Simulation summary

According to LDA, the (010) surface of TiSiO4 (Cmmm) (12.5 Å film) has a computed smallest direct gap of 1.041 eV. At the PBE level, a neutral Sb vacancy (V(Sb)) in AuSb2 (Pa-3) (24-atom cell, Au-rich) shows a defect formation enthalpy ΔH_f of 1.0 eV. According to PBEsol, a neutral Cu vacancy (V(Cu)) in IrCuAl4 (I422) (24-atom cell, from the pure elements) has a defect formation enthalpy ΔH_f of 1.1 eV. At the PBE+D3(BJ) level, Sn at the In position (Sn(In)) in InGaN2 (R3m) (1 in 7) (remark: doubtful: it includes the strain energy of another functional's geometry) shows a substitution energy E_sub of 0.4 eV. At the PBE level, PdSeS (Pca21) (remark: doubtful) shows a density of electronic states g(E) within roughly 0.4 eV on either side of the Fermi level of 0.204 states/eV per atom. According to PBE, Zn at the Ga position (Zn(Ga)) (site 2 of 2) in InGa2As3 (P3m1) (1 in 8) has a lattice constant a of 4.151 Å, a lattice constant c of 10.26 Å, a ⟨d⟩ from the doped site to its 4 NNs of 2.486 Å and a volume change per atom of -0.788 %. Measurements on undoped BaZrO3 (perovskite, Pm-3m) find a band gap of 5.0 eV (powder, optical spectroscopy). At the HSE06 level, Sc at the Zr position (Sc(Zr)) in cubic BaZrO3 (1 in 8) (remark: doubtful: the k-mesh, or the interpolation on it, may be too coarse) shows a computed width of the largest electronic gap close to E_F of 4.588 eV, a net spin magnetic moment per cell of 1 μB and a max. atomic spin moment m_s of 0.070 μB. At the PBE+D3 level, F at the O position (F(O)) (site 3 of 3) in Mg4ZnO5 (R-3m) (1 in 20) (remark: doubtful: it includes the strain energy of another functional's geometry) shows a substitution energy E_sub of 1.3 eV. According to PBE, HfSiC2(11-20) surface (P6_3mc) (8.3 Å film) has a computed smallest direct gap of 1.132 eV. According to r2SCAN, a neutral Ta vacancy (V(Ta)) in TaMoN2 (P-3m1) (36-atom cell, from the pure elements) has a defect formation enthalpy ΔH_f of 1.3 eV. At the rev-vdW-DF2 level, HfZrTiSe6 (P3m1) shows a density of electronic states g(E) within roughly 0.4 eV on either side of the Fermi level of 0.222 states/eV per atom. According to vdW-DF-cx, Ni2AuSn(001) surface (Cmcm) (4.3 Å film) has a vacuum work function of 4.5 eV. At the PBE level, Sc3CdAg2Sn3 (Amm2) (remark: doubtful) shows a density of electronic states g(E) within roughly 0.4 eV on either side of the Fermi level of 0.475 states/eV per atom. At the PBEsol level, SnSiO4 (I41md) shows a volume per atom of 10 A^3/atom. According to PBEsol, the (001) surface of MnRuP2 (P21/m) (18.0 Å film) (remark: doubtful) has an average nearest-neighbour interatomic distance of 2.269 Å, a slab thickness between the outermost nuclei of 17.25 Å and a shortest nearest-neighbor distance of 2.211 Å. When Cu (Fm-3m) is measured, the mean surface energy is 1.78 J/m². At the r2SCAN level, the (001) surface of Cu (Fm-3m) (7.1 Å film) (remark: doubtful: it includes the strain energy of another functional's geometry) shows an E_surf of 1.7 J m⁻².